Simulation summary

DFT-HSE06 gives La17GdO24Cl6 (P1) a computed energy gap of 4.3 eV.

r2SCAN+rVV10 gives Ge1 Ho1 Te3 (R-3) (remark: 4f levels left out) a computed energy gap of 1.0 eV.

DFT-r2SCAN predicts that Sc5Pt9Si7 (P-6) has a computed energy gap of 0.0 eV.

DFT-HSE06 gives KBa5Po(BO3)3 (P63mc) a computed energy gap of 3.3 eV.

r2SCAN+rVV10 predicts that Nb2 O5 (C2/m) has a computed energy gap of 0.0 eV. When Nb2 O5 (phase not stated) is measured, the band gap is 3.4 eV (n-type).

DFT (LDA) gives Al1 Ga1 Ge1 Ti1 (P4/nmm) a computed energy gap of 0.0 eV.

G0W0 with spin-orbit coupling gives S1 Si1 Te1 (P21/c) a computed energy gap of 3.3 eV.

r2SCAN+rVV10 gives Ba2 O7 Ra2 (Pmma) a computed energy gap of 3.0 eV.

G0W0 with spin-orbit coupling gives SrLaO(OH)Se (R-3m) a computed energy gap of 3.8 eV.

DFT-HSE06 gives In4 S1 Se5 (I-4m2) a computed energy gap of 1.2 eV.

optB86b-vdW predicts that LiLaSi (P4/nmm) has a computed energy gap of 0.0 eV.

DD-r2SCANH with spin-orbit coupling gives Ag2 Cu1 O4 P1 (P1) a computed energy gap of 2.2 eV.

G0W0 with spin-orbit coupling predicts that Se5 Sn2 Y2 (P-3m1) has a computed energy gap of 1.1 eV.

r2SCAN+U gives Cu16 O32 Ti1 Y7 (P1) a computed energy gap of 0.5 eV.

DFT-HSE06 predicts that Nd4Sm2O9 (C2/m) (remark: 4f levels left out) has a computed energy gap of 5.1 eV.

DFT-HSE06 predicts that wurtzite-derived Zn2PN3 has a computed energy gap of 4.2 eV. As measured, Zn2PN3 (Cmc21) has a band gap of 3.8 eV (powder, 295 K, diffuse reflectance).